{"compound": "CaF2-type nickel disilicide", "system": "-0.75% biaxial strain in the (001) plane", "method": "r2SCAN", "density of states within about 0.2 eV of the Fermi level [states/eV per atom]": 0.269, "mean Fermi velocity [10⁵ m/s]": 6.699, "energy relative to the unstrained cell [meV/atom]": 0.808, "mean in-plane stress, positive in tension [GPa]": -1.186}
{"compound": "PbSe2Zn", "space_group": "I4/mcm", "system": "on the lattice of PbZnTe2", "method": "r2SCAN", "remark": "doubtful", "density of states within about 0.2 eV of the Fermi level [states/eV per atom]": 0.068}
{"compound": "RuIrCo2", "space_group": "P4/mmm", "system": "on the lattice of TaIrCo2", "method": "PBE", "density of states within about 0.2 eV of the Fermi level [states/eV per atom]": 1.298, "mean Fermi velocity [10⁵ m/s]": 3.835, "spin polarisation near the Fermi level [%]": -7.48, "largest spin moment on one atom [μB]": 0.946}
{"compound": "Pt3SSe5", "space_group": "P3m1", "system": "+2% biaxial strain in the (0001) plane", "method": "PBE+D3(BJ)", "density of states within about 0.2 eV of the Fermi level [states/eV per atom]": 0.225, "energy relative to the unstrained cell [meV/atom]": 8.822, "mean in-plane stress, positive in tension [GPa]": 3.771}
{"compound": "As2Fe2K", "space_group": "I4/mmm", "system": "+1% uniaxial strain along [100]", "method": "r2SCAN", "density of states within about 0.2 eV of the Fermi level [states/eV per atom]": 0.622, "spin polarisation near the Fermi level [%]": -32.49, "largest spin moment on one atom [μB]": 1.355}
{"compound": "ordered Ta1.5Nb1.5Ge", "space_group": "R32", "system": "-0.75% uniaxial strain along [0001]", "method": "PBEsol", "density of states within about 0.2 eV of the Fermi level [states/eV per atom]": 1.209, "energy relative to the unstrained cell [meV/atom]": 0.496, "uniaxial stress, positive in tension [GPa]": -1.209}
{"compound": "Ge7C", "space_group": "Amm2", "method": "PBE", "density of states within about 0.2 eV of the Fermi level [states/eV per atom]": 0.144}
{"compound": "MoNbW2", "space_group": "P2/m", "method": "AM05", "density of states within about 0.2 eV of the Fermi level [states/eV per atom]": 0.414, "mean Fermi velocity [10⁵ m/s]": 7.811}
{"compound": "lanthanum digermanide", "space_group": "P6/mmm", "method": "LDA", "density of states within about 0.2 eV of the Fermi level [states/eV per atom]": 0.708, "mean Fermi velocity [10⁵ m/s]": 5.195}
{"compound": "S8Sn3V", "system": "atomically thin sheet, +3% biaxial strain in its plane", "method": "PBE", "remark": "doubtful: the cells may be in different spin or electronic states, so their differences needn't come from the stated change", "density of states within about 0.2 eV of the Fermi level [states/eV per atom]": 0.335, "spin polarisation near the Fermi level [%]": 94.56, "largest spin moment on one atom [μB]": 0.837}
{"compound": "I2SSi", "space_group": "C2/m", "method": "r2SCAN", "density of states within about 0.2 eV of the Fermi level [states/eV per atom]": 0.442}
{"compound": "Hf3Pt", "space_group": "P63/mmc", "system": "at 5 GPa", "method": "PBEsol", "density of states within about 0.2 eV of the Fermi level [states/eV per atom]": 1.003}
{"compound": "CoGePt3Si3", "space_group": "Pm", "system": "-1% biaxial strain in the (001) plane", "method": "r2SCAN", "density of states within about 0.2 eV of the Fermi level [states/eV per atom]": 0.272, "energy relative to the unstrained cell [meV/atom]": 3.037, "mean in-plane stress, positive in tension [GPa]": -3.276}
{"compound": "Pt2AgCu3", "space_group": "Pm", "system": "on the lattice of Ni2AgCu3", "method": "PBEsol", "density of states within about 0.2 eV of the Fermi level [states/eV per atom]": 0.302}
{"compound": "Fe2LaO6Sr", "space_group": "P4/mmm", "system": "+2% uniaxial strain along [001]", "method": "optB88-vdW", "density of states within about 0.2 eV of the Fermi level [states/eV per atom]": 0.305, "spin polarisation near the Fermi level [%]": -47.09, "largest spin moment on one atom [μB]": 2.704}
{"compound": "anti-NiAs-type niobium nitride", "system": "-0.8% biaxial strain in the (0001) plane", "method": "PBEsol", "density of states within about 0.2 eV of the Fermi level [states/eV per atom]": 0.193, "mean Fermi velocity [10⁵ m/s]": 4.682, "energy relative to the unstrained cell [meV/atom]": 3.133, "mean in-plane stress, positive in tension [GPa]": -6.216}
{"compound": "Si2CGe", "space_group": "R3m", "method": "PBE", "density of states within about 0.2 eV of the Fermi level [states/eV per atom]": 0.217}
{"compound": "In2NiO6Sn", "space_group": "P-6m2", "system": "+1.2% biaxial strain in the (0001) plane", "method": "LDA+U", "remark": "doubtful: the k-mesh, or the interpolation on it, may be too coarse", "density of states within about 0.2 eV of the Fermi level [states/eV per atom]": 0.117}
{"compound": "AlCoCuTa", "space_group": "P4mm", "method": "r2SCAN", "density of states within about 0.2 eV of the Fermi level [states/eV per atom]": 0.608, "mean Fermi velocity [10⁵ m/s]": 3.642}
{"compound": "TaW2Mo", "space_group": "Pmmm", "method": "PBEsol", "density of states within about 0.2 eV of the Fermi level [states/eV per atom]": 0.406, "mean Fermi velocity [10⁵ m/s]": 7.644, "Drude plasma energy (mean over directions) [eV]": 7.080, "resistivity times mean free path, ρλ (mean over directions) [10⁻¹⁶ Ω m²]": 9.322}
{"compound": "NbRu3TaTi", "space_group": "Amm2", "system": "-1.2% biaxial strain in the (010) plane", "method": "PBEsol", "density of states within about 0.2 eV of the Fermi level [states/eV per atom]": 0.784, "energy relative to the unstrained cell [meV/atom]": 5.649, "mean in-plane stress, positive in tension [GPa]": -4.659}
{"compound": "A15 IrMo3", "system": "+1.2% biaxial strain in the (001) plane", "method": "r2SCAN", "density of states within about 0.2 eV of the Fermi level [states/eV per atom]": 1.127}
{"compound": "LuTaYZr", "space_group": "Pmm2", "method": "PBE", "density of states within about 0.2 eV of the Fermi level [states/eV per atom]": 1.062, "mean Fermi velocity [10⁵ m/s]": 2.411}
{"compound": "NbW2S6", "system": "sheet", "method": "PBE", "density of states within about 0.2 eV of the Fermi level [states/eV per atom]": 0.331}
{"compound": "AgAlCuPt", "space_group": "Pmmm", "system": "+1% uniaxial strain along [010]", "method": "LDA", "density of states within about 0.2 eV of the Fermi level [states/eV per atom]": 0.364, "mean Fermi velocity [10⁵ m/s]": 7.257}
{"compound": "CsCl-type AgZn", "observed": "C11 = 101.9 GPa (ultrasonic pulse-echo data of Matsuo 1980)", "method": "PBEsol", "density of states within about 0.2 eV of the Fermi level [states/eV per atom]": 0.240, "mean Fermi velocity [10⁵ m/s]": 14.12, "shear modulus (Hill average) [GPa]": 28.44, "Young's modulus (Hill average) [GPa]": 78.94, "elastic constant C11 [GPa]": 125.9, "elastic constant C12 [GPa]": 113.2}
{"compound": "cobalt", "space_group": "Fm-3m", "observed": "Co (cubic close-packed (fcc), nanocrystalline, Fm-3m): ordered moment = 1.8 μB (film, 21.6 nm, for Co, 300 K, SQUID magnetometry)", "method": "PBE", "density of states within about 0.2 eV of the Fermi level [states/eV per atom]": 1.183, "mean Fermi velocity [10⁵ m/s]": 3.717, "spin polarisation near the Fermi level [%]": -73.57, "largest spin moment on one atom [μB]": 1.730}
{"compound": "HfN5Nb2Ta2", "space_group": "R3m", "method": "PBE", "remark": "doubtful", "density of states within about 0.2 eV of the Fermi level [states/eV per atom]": 0.449}
{"compound": "LaY", "space_group": "P-6m2", "system": "+2.4% biaxial strain in the (0001) plane", "method": "LDA", "density of states within about 0.2 eV of the Fermi level [states/eV per atom]": 1.772, "mean Fermi velocity [10⁵ m/s]": 2.876, "mean in-plane stress, positive in tension [GPa]": 1.556}
{"compound": "potassium triiodomercurate", "space_group": "Pm-3m", "method": "r2SCAN", "density of states within about 0.2 eV of the Fermi level [states/eV per atom]": 0.236}
{"compound": "SrHg2As2", "space_group": "P-3m1", "method": "PBEsol+D3(BJ)", "density of states within about 0.2 eV of the Fermi level [states/eV per atom]": 0.074}
{"compound": "Al3HfNi3Zr2", "space_group": "Amm2", "method": "PBEsol", "density of states within about 0.2 eV of the Fermi level [states/eV per atom]": 0.491}